First-principles data

[r²SCAN] Ba₄H₆O (space group P6₃mc): atomic volume = 21.1 Å³/atom
[r²SCAN] nickel digermanide (NiGe₂) (space group Cmce), S interstitial (Sᵢ): E_b of one added S atom = -2.35 eV, relaxation volume of one S interstitial = 25.3 Å3, ΔM_tot of the cell on adding one S atom = 0.00 μ_B
[GGA-PBEsol] TaNb₄C₄ (space group I4/m): theoretical density = 9.21 g cm⁻³, E_hull (compound itself excluded from the hull) = 41 meV/atom, DOS(E_F) = 0.35 per eV per atom
[the study of a defect (r2SCAN+rVV10, against HSE06's band edges)] Sr₂AuP (space group P2₁/m), Mo at the P position (Mo_P): defect formation energy for a midgap Fermi level, minimized over the allowed atomic chemical potentials = 4.03 eV
[r²SCAN] (21-1) LiPd₃Si₂ surface (space group P2₁/m): surface energy γ = 1.03 J/m2
[the study of a defect (r2SCAN, against HSE06's band edges)] Sn₂GeSi (space group I-42d), Zr at the Sn position (Zr_Sn): defect formation energy for a midgap Fermi level, minimized over the allowed atomic chemical potentials = 2.84 eV
[r²SCAN] (10-10) Ca₂Au₆Sn surface (space group P-3m1): COOH adsorption energy (r2SCAN) = -1.18 eV, HCOO adsorption energy (r2SCAN) = -1.91 eV, adsorption energy of COOH relative to that of HCOO at the r²SCAN level = 0.73 eV
[r²SCAN] ScAuIn (space group P-62m): average vacancy-set energy = 1.07 eV
[r2SCAN+U] iron(II) titanate (FeTiO₃) (space group Cc), (010) facet: adsorption energy for NH₃ bound to a cationic metal or metalloid centre = -1.52 eV
[r²SCAN] GdFeSi (space group P4/nmm): total magnetic moment per atom = 2.57 μB per atom; vs observed: saturation moment per atom 2.37 μB (PbFCl type)
[r2SCANh] VCr11Si24 (space group F222): total magnetic moment per atom = 0.00 μB per atom
[HSE06] strontium hafnate (SrHfO₃) (space group Pnma): HSE06 Fermi surface complexity factor for electrons = 1.2, HSE06 electron effective mass along the lightest direction = 0.55 m_0, HSE06 electron effective mass along the heaviest direction = 0.81 m_0, HSE06 minimum direct CB1–CB2 splitting near the CBM = 0.03 eV, assured N_v*K* for electrons (HSE06) = 1.2, assured electron density-of-states effective mass (HSE06) = 0.77 m_0
[r²SCAN] VS₂I₂ (space group P-1): atomic volume = 29.4 Å³/atom
[Boltzmann equation in r2SCAN] CrSnO₂ (space group R-3m), temperature: 300 (remark: without scattering by electrons or spins; metallic, and in good metals electrons carry most of the heat; the lattice part leaves out scattering by electrons, so may be too high): average lattice thermal conductivity at room temperature from the Boltzmann transport equation with r2SCAN = 23.44 W/m-K, lattice thermal conductivity along the least conductive direction at room temperature (BTE, r2SCAN) = 10.53 W/m-K, ratio of maximum to minimum directional lattice thermal conductivity at room temperature from the Boltzmann transport equation with the r2SCAN functional = 2.84
[r²SCAN] FeCo₆Al₃ (space group P2₁/m): atomic volume = 11.5 Å³/atom
[r2SCAN+rVV10] Au₂SbS₂ (space group C2/m): ΔE_f = -0.14 eV per atom
[r2SCAN+rVV10] beryllium telluride (BeTe) (space group F-43m): bulk modulus K = 61 GPa; vs observed: bulk modulus 66.8 GPa (zinc blende (B3), powder, 300 K)
[HSEsol] Mg₁₅HgTe₈S₈ (space group C2): theoretical E_gap = 2.90 eV
[r²SCAN] low-temperature lithium arsenate: ΔE_f = -2.09 eV per atom; vs observed: formation enthalpy -1702.4 kJ/mol (298 K)
[r²SCAN] (01-11) Sr₂₄Hf₅SiO₃₆ surface (space group P-3): surface energy γ = 0.94 J/m2
[GGA-PBEsol] Tl₂Cu₂SnS₄ (space group Ibam): theoretical density = 6.59 g cm⁻³, E_hull (compound itself excluded from the hull) = 44 meV/atom, DOS(E_F) = 0.02 per eV per atom
[r²SCAN] TiAl₂ (space group I4₁/amd): ΔE_f = -0.47 eV per atom
[r2SCAN+rVV10] YScSe₂ (space group R3m): ΔE_f = -1.94 eV per atom
[the study of doping limits (r2SCAN+rVV10, against HSE06's band edges)] La₃CuGeSe₇ (space group P6₃): n-type Fermi-level pinning position below the conduction band edge = 0.449 eV, p-type doping limit relative to the valence band maximum = -0.07 eV
[HSE06] La2Zn2O5 (space group Pnma): theoretical E_gap = 3.40 eV
[the study of doping limits (r2SCAN+rVV10, against HSE06's band edges)] BaGa2Se4 (space group Cccm): p-type doping limit relative to the valence band maximum = 0.17 eV, n-type Fermi-level pinning position below the conduction band edge = -0.064 eV
[HSE06] layered perovskite strontium pyroniobate (space group Cmc2₁): HSE06 minimum same-k energy spacing from the lowest conduction band to the next near the conduction band minimum (up to 5 eV) = 0.11 eV
[r²SCAN] Ta4N5 (space group I4/m), face: (1 1 0): contribution of {110} to the surface area of the equilibrium crystal shape (ECS) = 0.0 %
[r2SCAN+rVV10] (10-10) Cs₃P₂I₉ surface (space group P-3m1): surface energy γ = 0.19 J/m2
[r2SCAN+D4] (20-1) ZrTa₂Se₆ surface (space group C2/m): surface energy γ = 0.14 J/m2
[r²SCAN] Ca₆MgAg₂ (space group Immm): total magnetic moment per atom = 0.00 μB per atom
[r²SCAN] (010) TaAlGe surface (space group Fdd2): surface energy γ = 2.07 J/m2